We ran DFT (PBEsol) on Ag$_3$TaS$_3$Te (R3m) and found that its hole mass (harmonic mean over directions) is 0.622 m_e, its shear modulus (Hill average) is 13.68 GPa, its Young's modulus (Hill average) is 35.20 GPa, its elastic constant C11 is 49.27 GPa and its elastic constant C12 is 18.87 GPa.
When Sr$_3$Ta$_2$TiO$_9$ (P$\bar{3}$m1) is calculated with HSE06 hybrid DFT, the calculated band gap is 0.00 eV.
When C2H4N2Se2 (P21/c) is calculated with r²SCAN+D3(BJ), the formation energy is 0.11 eV per atom.
When Hf$_5$SSe$_4$Te$_5$ (P3m1) (fixed Pt$_5$SSe$_4$Te$_5$ cell) is calculated with HSE06 hybrid DFT, the calculated band gap is 0.00 eV.
Measurements on CoB (Pnma) find a volume of 7.86 Å³/atom (diffraction). When CoB (P63/mmc) is calculated with DFT (PBEsol), the volume is 8.0 Å³ per atom.
We ran PET-OMat-S (machine-learned potential) on SrMg$_4$Ag$_5$ (P4/mmm) and found that its lowest optical phonon at the zone centre (negative if imaginary) is 42.40 cm⁻¹.
When Ga0.2In0.8N (alloy, P63mc) is measured, the band gap is 0.98 eV (film, 10 K, photoluminescence). When In$_4$GaN$_5$ (I$\bar{4}$) ((001) biaxial strain, ε = +1.2%) is calculated with SOGGA11 (remark: doubtful: the gap is so narrow that the bands may be crossed or inverted), the calculated smallest direct gap is 0.020 eV.
We ran DFT-LDA on Ga$_2$S$_2$Se (R$\bar{3}$m) and found that its formation energy is -0.64 eV per atom.
We ran HSE06 hybrid DFT on Au$_8$Zn$_2$Sn (C2/m) and found that its calculated band gap is 0.00 eV.
We ran AM05 on K$_2$ReF$_6$ (potassium hexafluororhenate(IV)) (P$\bar{3}$m1) and found that its largest spin moment on one atom is 2.296 μB.
When Pb$_2$BiI (R$\bar{3}$m) is calculated with DFT (PBEsol) (remark: without LO-TO splitting), the highest zone-center phonon is 84 cm⁻¹.
We ran OFR2 on Cs$_4$PtO$_4$ (C2/m) ((001) biaxial strain, ε = -1.5%) and found that its calculated band gap is 0.00 eV.